Sr3Ga2O6 (I4/mmm, tetragonal) by MS-B86bl => electron effective mass 0.35 m_e
α-Ga2O3, +4.5% [1-100] uniaxial strain by PBEsol => static k value 16.5 [experiment: Ga2O3 (alpha, corundum, R-3c): static permittivity = 12.14 (film, in the basal plane, 300 K, infrared ellipsometry with LST relation)]
AlAsS3Se (P1) by MGGAC => theoretical band gap E_g 2.14 eV
LaIrGe (P-6m2, hexagonal) by HSE06 => mean atomic volume 22.4 Å³/atom
FrBa2F5 (I4/mmm, tetragonal) by PET-MAD-S 1.6 (machine-learned potential) => lowest q = 0 optical phonon frequency ν_opt (minus sign if imaginary) -71.98 cm⁻¹
ordered Hg0.5Zn0.5SiBi2 (I-4, tetragonal) by SevenNet-l3i5 (machine-learned potential) => lowest q = 0 optical phonon frequency ν_opt (minus sign if imaginary) 21.73 cm⁻¹
LiVOsSi (F-43m, cubic) by PBEsol (remark: without LO-TO splitting) => ω_max(Γ) 500 cm⁻¹
Sc3SiTe2 (Immm, orthorhombic) by PET-OMAD-S (machine-learned potential) => bulk elastic modulus 71 GPa
ordered BaZr0.5Ti0.5Se3 (Fm-3m, cubic) by r2SCAN => E_f -1.77 eV per atom
OsO4 (I-42m), at 4 GPa by SCAN+rVV10 => mean atomic volume 13.0 Å³/atom [experiment: OsO4 (C2) at ambient pressure: volume = 16.43 Å³/atom (diffraction)]
ordered Cs0.75K0.25H (Cmmm, orthorhombic) by HSE06 => G_VRH 7.54 GPa, VRH-averaged elastic modulus E 18.22 GPa, Γ-point frequency of the computational cell's topmost phonon branch 749.4 cm⁻¹, polycrystalline Poisson's ratio ν (Hill average) 0.208, longitudinal sound velocity v_l (polycrystalline) 2.604 km/s, speed of sound (shear waves, polycrystal) 1.581 km/s
AuScS2 (R-3m, rhombohedral) by SG4 (remark: doubtful) => electron effective mass 0.38 m_e
KBi2NbO6 (C2/m) by r2SCAN => theoretical direct band gap 3.560 eV
Ti5Ru (Cmmm), +3% uniaxial strain along [100] by HSE06 => lowest q = 0 optical phonon frequency ν_opt (minus sign if imaginary) 89.89 cm⁻¹
Sb2PS2 (C2/m, monoclinic) by HSE06+D3(BJ) => harmonic mean of the directional hole effective masses 0.341 m_e
ordered In0.5Ga0.5Sb0.25As0.75 (C2, monoclinic) by r2SCAN (remark: doubtful: the gap is so narrow that the bands may be inverted) => electron effective mass 0.02 m_e
ordered Hg0.2Zn0.8S0.2Te0.8 (R3m, rhombohedral) by r2SCAN => lowest q = 0 optical phonon frequency ν_opt (minus sign if imaginary) 19.17 cm⁻¹
Ti2PdAgAl2 (P-6m2, hexagonal) by PET-OMAD-S (machine-learned potential) => E_f -0.43 eV per atom
ZrTiTa4Mo6 (C2/m), at 2.5 GPa by PBEsol (remark: without LO-TO splitting) => ω_max(Γ) 261 cm⁻¹
CoAlCu (I4mm, tetragonal) by r2SCAN => E_f -0.14 eV per atom
GaAl2Ge (R3m, rhombohedral) by PBEsol => mean atomic volume 18.7 Å³/atom
ordered NaTa0.5Nb0.5O3 (Imm2, orthorhombic) by HISS => theoretical band gap E_g 4.35 eV
anatase TiO2 (I41/amd, tetragonal), (001) plane strained biaxially by +1.6% by Buckingham (force field) => strain energy per atom 7.467 meV atom⁻¹, half-trace of the in-plane stress tensor (compression negative) 6.448 GPa
GaPV2O8 (C2/m, monoclinic) by r2SCAN => E_f -2.14 eV per atom
AlBAsSb (Pmm2, orthorhombic), (001) plane strained biaxially by -0.5% by r2SCAN => lowest q = 0 optical phonon frequency ν_opt (minus sign if imaginary) 86.91 cm⁻¹, directionally averaged lattice thermal conductivity κ_L at 300 K 52.64 W/mK, mean phonon thermal conductivity κ_ph at 300 K, excluding phonon-isotope scattering 54.79 W/mK
SrPtSi2 (R-3m, rhombohedral) by PBEsol => stiffness matrix element C13 45.40 GPa, stiffness matrix element C33 96.39 GPa, stiffness matrix element C44 44.72 GPa, direction-averaged Drude plasma frequency 4.562 eV, Drude plasma frequency for light polarized in the basal plane 5.060 eV, ħω_p,c 3.352 eV
NiIn2 (Fm-3m), on the lattice of AuIn2 by HSE06 => theoretical band gap E_g 0.00 eV
SnNbGe2 (Pmc21, orthorhombic) by HSE06 => lowest q = 0 optical phonon frequency ν_opt (minus sign if imaginary) 66.96 cm⁻¹
MgSn2BiAs (Cmc21, orthorhombic) by PBEsol => average distance d_avg from Bi to the 6 nearest atoms 3.124 Å
BaCa3Zn2 (P4mm), on the lattice of BaSr3Zn2 by HSE06 (remark: without LO-TO splitting) => ω_max(Γ) 130 cm⁻¹
Zr4N3O (Cmmm) by TM => E_f -2.07 eV per atom
Cs2LiIrO6 (Fm-3m) by MACE-MPA-0+D3(BJ) (machine-learned potential) => stiffness matrix element C11 29.66 GPa, stiffness matrix element C12 43.11 GPa, stiffness matrix element C44 22.65 GPa